Simulation summary

[r²SCAN+D3(BJ)-ATM] Cd6STe5 (P3m1), substitutional gallium impurity at the cadmium site (Ga_{Cd}) (site 4 of 6), substituted fraction x = 1/18 (remark: doubtful: it includes the strain energy of another functional's geometry): substitution energy = 1.11 eV
[r²SCAN+SOC] Ta-Rh-Al compound TaRh2Al (P4/mmm), (110) facet, 6.1-Å-thick slab: surface formation energy = 2.55 J m⁻²
[rVV10] bismuth indium selenide Bi3InSe6 (Cm), substitutional titanium impurity at the bismuth site (Ti_{Bi}) (site 2 of 3), substituted fraction x = 1/9 (remark: doubtful: the moment doesn't fit the electron count, so bands are partly filled on this k-mesh): calculated largest spacing between adjacent energy levels near the Fermi level = 0.572 eV, calculated highest occupied to lowest unoccupied eigenvalue gap = 0.000 eV; vs experiment: Bi1.5In0.5Se3 (alloy, R-3m): band gap 0.6 eV (film, optical)
[HISS] beta-Mn-type Al2Mo3C: DOS near EF (about ±0.4 eV) = 0.468 states/eV per atom